First-principles data

When TiSrO3 (Pm-3m) is measured, a = 3.92 Å (single crystal).
Q: What does revTPSS give for cubic perovskite TiSrO3?
A: The a is 3.917 angstrom.

Experiment gives Ga2ZnSe4 (I-4) a = 5.496, c = 10.99 Å (defect chalcopyrite, 298 K, structure assignment uncertain).
Q: What does optB86b-vdW give for defect chalcopyrite Ga2ZnSe4?
A: The a is 5.552 angstrom and the unit cell dimension c is 10.954 angstrom.

As measured, CaSe (Fm-3m) has a = 5.91 Å (host lattice for dilute Eu2+ doping).
Q: What does r²SCAN-L give for B1 CaSe?
A: The a is 5.910 angstrom.

Measurements on MnSi (P213) find a = 4.56 Å (B20, 298 K).
Task: estimate the DFT-r2SCAN result for B20 MnSi.
Answer: a 4.558 angstrom

When Sm2O3 (C2/m) is measured, a = 14.16, b = 3.621, c = 8.84 Å (powder X-ray diffraction, on the paper's own axes).
Q: What does rev-vdW-DF2 give for Sm2O3 [C2/m]?
A: The a is 14.225 angstrom, the unit cell dimension b is 3.615 angstrom, the unit cell dimension c is 8.862 angstrom and the crystallographic angle β is 99.88 °.

In the lab, Be2C (Fm-3m) shows a = 4.33 Å (CaF2 type).
Task: estimate the HSEsol result for antifluorite Be2C.
Answer: a 4.293 angstrom

Experiment gives TiC (Fm-3m) a = 4.32 Å.
Task: estimate the revPBE result for rock-salt TiC.
Answer: a 4.352 angstrom

As measured, Ca5B3O9F (Cm) has a = 8.129, b = 16.051, c = 3.539 Å (diffraction structure determination, on the paper's own axes).
Q: What does vdW-DF2 give for Ca5B3O9F [Cm, monoclinic]?
A: The a is 8.252 angstrom, the unit cell dimension b is 16.347 angstrom, the unit cell dimension c is 3.584 angstrom and the crystallographic angle β is 100.70 °.

Measurements on KI (Fm-3m) find a = 7.066 Å (starting material, X-ray diffraction).
Task: estimate the DFT-PBE result for KI [Fm-3m].
Answer: a 7.182 angstrom

Q: What does r²SCAN+rVV10 give for Ba6Al4B14O33 [P-1, triclinic]?
A: The a is 6.994 angstrom, the unit cell dimension b is 13.835 angstrom, the unit cell dimension c is 14.700 angstrom, the angle between the b and c axes is 86.36 °, the crystallographic angle β is 89.05 ° and the interaxial angle gamma is 83.25 °.

Q: What does rVV10 give for Ce7Ni3 [P63mc]?
A: The a is 9.692 angstrom and the unit cell dimension c is 6.070 angstrom.

In experiments on V2CaO6 (C2/m), a = 10.063, b = 3.674, c = 7.04 Å (powder, synchrotron X-ray diffraction, on the paper's own axes).
Task: estimate the PBE0 result for V2CaO6 [C2/m, monoclinic] (remark: it relaxed far from the starting structure).
Answer: a 10.699 angstrom, unit cell dimension b 3.632 angstrom, unit cell dimension c 7.137 angstrom and crystallographic angle β 100.93 °

When Pt3Fe (Pm-3m) is measured, a = 3.871 Å (L1_2).
Task: estimate the r²SCAN-L result for L12 Pt3Fe [Pm-3m, cubic].
Answer: a 3.910 angstrom

In the lab, RbF (Fm-3m) shows a = 5.652 Å (fcc, 298 K).
Task: estimate the HSEsol result for B1 RbF.
Answer: a 5.588 angstrom

Task: estimate the DFT (LDA) result for Cs2In2(Te4O10)(TeO3)2 [P-1].
Answer: a 5.748 angstrom, unit cell dimension b 7.589 angstrom, unit cell dimension c 11.027 angstrom, angle between the b and c axes 78.93 °, crystallographic angle β 89.51 ° and interaxial angle gamma 69.63 °

Task: estimate the BLYP result for Sn3NaK3Se8 [P4/nbm, tetragonal].
Answer: a 8.677 angstrom and unit cell dimension c 14.196 angstrom

In the lab, Gd (P63/mmc) shows a = 3.63 Å (hexagonal).
Q: What does vdW-DF2 give for hcp Gd [P63/mmc]?
A: The a is 3.697 angstrom and the unit cell dimension c is 5.901 angstrom.

Experiment gives CaI2 (P-3m1) a = 4.48 Å (CdI2 type).
Q: What does vdW-DF-cx give for CaI2 [P-3m1, trigonal]?
A: The a is 4.436 angstrom and the unit cell dimension c is 6.982 angstrom.

Experimentally, SnTiPd2 (Fm-3m) has a = 6.335 Å (cubic MnCu2Al-type full Heusler, 300 K, powder XRD).
Task: estimate the r²SCANh result for Heusler SnTiPd2 [Fm-3m, cubic].
Answer: a 6.402 angstrom

In the lab, Ti2CS (P63/mmc) shows a = 3.209, c = 11.21 Å (Ti4C2S2 type, 298 K).
Task: estimate the revTPSS result for Ti2CS [P63/mmc, hexagonal].
Answer: a 3.186 angstrom and unit cell dimension c 11.230 angstrom

Measurements on CsPb2Br5 (I4/mcm) find a = 8.48, c = 15.25 Å (body-centered tetragonal, 300 K).
Task: estimate the r²SCAN+D4 result for tetragonal CsPb2Br5 [I4/mcm].
Answer: a 8.491 angstrom and unit cell dimension c 15.263 angstrom

When Zn2CaP2 (P-3m1) is measured, a = 4.038, c = 6.836 Å (trigonal P-3m1 Zintl phase, powder X-ray diffraction refinement).
Q: What does SCAN give for Zn2CaP2 [P-3m1, trigonal]?
A: The a is 4.002 angstrom and the unit cell dimension c is 6.783 angstrom.

Experimentally, SiSe2 (Ibam) has a = 6.003 Å (quoted from Pearson's Handbook, on the paper's own axes).
Task: estimate the SCAN result for orthorhombic SiSe2.
Answer: a 6.231 angstrom, unit cell dimension b 9.775 angstrom and unit cell dimension c 5.876 angstrom

When Li2Te (Fm-3m) is measured, a = 6.504 Å (antifluorite).
Q: What does PBE0 give for antifluorite Li2Te?
A: The a is 6.487 angstrom.

Measurements on LaN (Fm-3m) find a = 5.28 Å (rock-salt).
Task: estimate the vdW-DF2 result for rock-salt LaN.
Answer: a 5.414 angstrom

Experimentally, Li2GeO3 (Cmc21) has a = 9.634, b = 5.481, c = 4.843 Å (diffraction, on the paper's own axes).
Task: estimate the r²SCAN0 result for Li2GeO3 [Cmc21, orthorhombic].
Answer: a 9.534 angstrom, unit cell dimension b 5.414 angstrom and unit cell dimension c 4.813 angstrom

When NiLaC2 (Amm2) is measured, a = 3.957, b = 4.561, c = 6.199 Å (orthorhombic CeNiC2 type, 300 K, neutron powder diffraction, on the paper's own axes).
Task: estimate the HSEsol result for NiLaC2 [Amm2, orthorhombic].
Answer: a 3.935 angstrom, unit cell dimension b 4.500 angstrom and unit cell dimension c 6.077 angstrom

Experimentally, Fe2CoSi (F-43m) has a = 5.64 Å (polycrystal, 295 K, powder X-ray diffraction).
Q: What does DFT-PBE give for inverse Heusler Fe2CoSi [F-43m]?
A: The a is 5.604 angstrom.

In experiments on BPO4 (I-4), a = 4.342, c = 6.645 Å (tetragonal).
Q: What does revPBE give for cristobalite-type BPO4 [I-4]?
A: The a is 4.486 angstrom and the unit cell dimension c is 6.743 angstrom.

In the lab, Sn4Au (Ccce) shows a = 6.516 Å (298 K, Bond X-ray diffractometry, on the paper's own axes).
Task: estimate the optB88-vdW result for eta-Sn4Au [Ccce, orthorhombic].
Answer: a 6.582 angstrom, unit cell dimension b 12.089 angstrom and unit cell dimension c 6.629 angstrom

In experiments on Au2Sc (I4/mmm), a = 3.508, c = 8.725 Å (MoSi2 type).
Q: What does B3LYP give for Au2Sc [I4/mmm, tetragonal]?
A: The a is 3.602 angstrom and the unit cell dimension c is 8.896 angstrom.

Q: What does DFT-HSE06 give for Zn2MoO7Se [P21, monoclinic]?
A: The a is 5.144 angstrom, the unit cell dimension b is 8.519 angstrom, the unit cell dimension c is 7.332 angstrom and the crystallographic angle β is 99.19 °.